Simulation summary

LDA predicts that a sheet of Sn3SSe5 (space group R3) (2 layers) (remark: doubtful) has an electron affinity of 5.55 eV. When CdTe (F-43m) is measured, the electron affinity is 4.28 eV. PBE predicts that a (110)-oriented CdTe surface (11.7 Å thick film) has an electron affinity of 4.02 eV. PBE predicts that a (010)-oriented orthorhombic GaTaO4 surface (space group Pmc2_1) (10.0 Å thick film) has an electron affinity of 4.65 eV. PBEsol predicts that a (110)-oriented tetragonal ScAlN2 surface (space group P4/mmm) (4.3 Å thick film) has an electron affinity of 2.57 eV. BLYP gives a film with its surfaces parallel to the (110) planes of SnPtTe4 (≈11-Å-thick layer, film plane {100} in the underlying cubic frame) an electron affinity of 4.47 eV. PBEsol gives a (11-20)-oriented trigonal MgZnO2 surface (space group P3m1) (6.5 Å thick film) an electron affinity of 3.56 eV. PBE predicts that a film with its surfaces parallel to the (001) planes of ZrO2 (≈8-Å-thick layer) has an electron affinity of 3.14 eV. PBE predicts that a (100)-oriented tetragonal K2HgO2 surface (space group I4/mmm) (7.8 Å thick film) has an electron affinity of 1.50 eV.